First-principles data

When YGeNO2 [Imma] is calculated with DFT (PBEsol), the average volume per atom is 10.7 Å^3/atom.
We ran DFT-LDA on A15 Ta₃Sn (-1.5% axial strain in the [111] direction) and found that its average volume per atom is 18.0 Å^3/atom. Experiment gives unstrained Ta3Sn (Pm-3n) a volume of 18.36 Å³/atom (diffraction).
When VWSb₄ [Cm] is calculated with hybrid DFT (HSE06), the average volume per atom is 20.7 Å^3/atom.
When Cd₄MgZnSe₅Te [Cm] (under biaxial strain of -3% in the (001) plane) is calculated with DFT (r2SCAN), the average volume per atom is 27.6 Å^3/atom.
When MgCaO2 [R-3m] (-0.8% biaxial strain in the (0001) plane) is calculated with DFT-LDA, the average volume per atom is 11.0 Å^3/atom.
We ran DFT (PBEsol) on K₃AuS₂ [R-3c] and found that its average volume per atom is 30.9 Å^3/atom.
We ran hybrid DFT (HSE06) on HgSnCl6 [R-3] and found that its average volume per atom is 26.1 Å^3/atom.
When wurtzite MgTe [P63mc] (+1.5% biaxial strain in the (0001) plane) is calculated with LAK, the average volume per atom is 35.3 Å^3/atom. In the lab, unstrained MgTe (P63mc) shows a volume of 32.42 Å³/atom (diffraction).
We ran WC on RbLi2InBr5Cl [P1] (at 2 GPa) and found that its average volume per atom is 27.6 Å^3/atom.
When Hg₃SSeTe [P3m1] is calculated with Stillinger-Weber (force field), the average volume per atom is 28.7 Å^3/atom.
We ran DFT-LDA on Cd₂MgS₂Te [Imm2] and found that its average volume per atom is 26.1 Å^3/atom.
When Be₆S₅O [P31m] (under biaxial strain of +1.6% in the (0001) plane) is calculated with DFT (PBEsol), the average volume per atom is 13.1 Å^3/atom.